According to DD-r²SCANH, Al3BNP3 in Cm (at 6 GPa) has a calculated band-gap energy of 0.96 eV. At the rigid-ion Morse (force field) level, 2H delafossite copper aluminum dioxide (+0.8% biaxial strain in the (10-10) plane) shows a V/N of 10.0 Å³/atom. Experiment gives unstrained CuAlO2 (P63/mmc) a volume of 9.99 Å³/atom (diffraction). At the GGA-PBEsol level, Zn2GeSiSbAs3 in P1 shows a polycrystalline shear wave velocity of 2.719 km/s and a θD from elastic constants of 315.6 K. At the PET-OMat-S (machine-learned potential) level, MnSnF6 in Fm-3m (remark: not the ground state) shows a V/N of 17.6 Å³/atom. In experiments on MnSnF6 (R-3), the volume is 14.93 Å³/atom (diffraction). At the MACE-MPA-0 (machine-learned potential) level, antifluorite dipotassium monosulfide shows a V/N of 34.9 Å³/atom. In experiments on it, the volume is 33.65 Å³/atom (diffraction). According to HSE, Y3Fe2Zn in P4/mmm has a magnetization M of 0.90 μ_B/atom. At the RPA@r²SCAN level, PtAlSi in F-43m shows a formation energy per atom of -0.72 eV per atom. According to PBEsol+SOC, AlFeO3 in Amm2 (remark: not the ground state) has a density of states within about 0.2 eV of the Fermi energy of 0.497 states/eV per atom, a largest local spin magnetic moment μ_spin of 2.945 μ_B and a maximum on-site orbital magnetic moment (absolute value) of 0.097 μ_B.